Calculated properties

rhombohedral Sb2Te3, +1.6% [1-100] uniaxial strain; SCAN+rVV10; volume per atom: 32.4 Å³ per atom; vs experiment: unstrained Sb2Te3 (R-3m): volume 31.97 Å³/atom (302 K, diffraction)
monoclinic SnHfSi2O8 in C2/m, monoclinic, at the lattice parameters of SnGeSi2O8; r2SCAN50; calculated minimum direct energy gap: 9.171 eV
rhombohedral LaGaO3; B1WC; calculated minimum direct energy gap: 5.351 eV; vs experiment: LaGaO3 (Pnma): band gap 4.4 eV
tetragonal Ti3C2N in I4/mmm, tetragonal; SevenNet-l3i5 (machine-learned potential); incompressibility: 249 GPa
cubic In3Sn in Pm-3m, cubic; HSE (remark: doubtful); near-Fermi-level density of states (DOS, window half-width ≈ 0.2 eV): 0.395 states/eV per atom; Fermi velocity averaged over the Fermi surface: 10.76 10⁵ m/s
orthorhombic HgBe3Te4 in Amm2, orthorhombic; HSE (remark: without LO-TO splitting); maximum zone-center phonon frequency (no LO-TO splitting): 487 cm⁻¹
cubic Li3SbS4 in P-43m, cubic, biaxial ε∥ = +1%, (001) plane; HISS; calculated minimum direct energy gap: 2.949 eV
Sr4ZnMg in P4/mmm; GGA-PBEsol; calculated electronic band gap: 0.00 eV